V₅Ir [Cmmm] was studied in DFT (r2SCAN), where its energy of formation equals -0.4 eV per atom.

Pt₂Si [I4/mmm] was studied in RPBE (remark: on (101)), where its double layer's capacitance in RPBE equals 13.6 μF/cm² and its potential of zero charge in RPBE equals 0.16 V.

Within hybrid DFT (HSE06), Hf24SnSi7O64 [P-42m] is found to have a calculated band gap of 6.2 eV.

Within DFT (r2SCAN), SrPd₅ [P6/mmm] is found to have an energy of formation of -0.4 eV per atom.

Sr₅Bi₂O₂ [Ima2] was studied in DFT (r2SCAN), where its density equals 5.39 g/cm³, its energy above competing phases equals 60 meV/atom and its cohesive energy equals 4.07 eV/atom.

CsCr5S8 [C2/m] was studied in DFT (r2SCAN), where its energy of formation equals -1.2 eV per atom.

Tb₄Ag₄Ga₂Al₆H [P2] (no spin) was studied in DFT (r2SCAN) (remark: 4f levels left out), where its calculated band gap equals 0.0 eV.

Within DFT (r2SCAN), LiNi₅Ge₃ [P6₃/mcm] is found to have an energy of formation of -0.3 eV per atom.

Sc₁₆InGe₇Se₃₂ [P4̄3m] was studied in DFT (r2SCAN), where its net moment equals 0.0 μB per atom.

In the lab, Cu2GeS3 (Cc) shows a band gap of 1.65 eV (powder, 295 K, quantum-efficiency edge). monoclinic Cu₂GeS₃ [Cc] was studied in hybrid DFT (HSE06), where its calculated band gap equals 1.4 eV.

Within r2SCAN+rVV10, Ag₂ZnSiTe₄ [I4̄2m] is found to have a density of 5.78 g/cm³, an energy above competing phases of 34 meV/atom and a cohesive energy of 3.02 eV/atom.

Within DFT (r2SCAN), the (110) surface of NbRe [Cmmm] is found to have a surface energy of 3.1 J/m².